Q: What does PBE0 give for L12 NbRh3?
A: The volume is 14.2 Å³ per atom.
As measured, it has a volume of 14.34 Å³/atom (diffraction).

Q: What does optB88-vdW give for spinel zinc cobaltite?
A: The volume is 9.6 Å³ per atom.